DFT results

Crystal	Space group	Case	Functional	Remark	Result	experimental value
B33 ZrNi	Cmcm, No. 63	at 5 GPa	EAM (force field)	doubtful: it relaxed to a cell whose proportions differ from the given one's by over 8%	cell volume per atom 15.3 Å^3/atom	ZrNi (Cmcm) at ambient pressure: volume = 16.65 Å³/atom (diffraction)
MoSSe	-	nanosheet	DFT (PBE)	doubtful	electron affinity 4.50 eV	-
GeSiO<sub>4</sub>	P-42<sub>1</sub>m, No. 113	+1% uniaxial strain along [001]	DFT (PBEsol)	-	average strain perpendicular to the loading direction -0.327 %	-
ZrNiGe<sub>2</sub>	Pmn2<sub>1</sub>, No. 31	-2% biaxial strain in the (010) plane	MACE-MPA-0 (machine-learned potential)	-	E<sub>strained</sub> − E<sub>unstrained</sub> 6.596 meV atom⁻¹; average in-plane stress (tensile positive) -3.264 GPa	-
ScNbB2	Pmc21	-	DFT (PBE)	-	electronic density of states near the Fermi level (within about 0.4 eV) 0.531 states/eV per atom	-
BaPbTi2O6	Amm2	on the lattice of BaPbSn2O6	DFT (PBE)	-	computed bandgap 2.54 eV	-
CaZn<sub>3</sub>O<sub>4</sub>	P3m1, No. 156	-	SevenNet-l3i5 (machine-learned potential)	without LO-TO splitting	ω<sub>max</sub>(Γ) 577 1/cm	-
MgSiF<sub>6</sub>	P4/mmm, No. 123	-	HSE06@PBE	-	computed minimum direct band gap 4.528 eV	-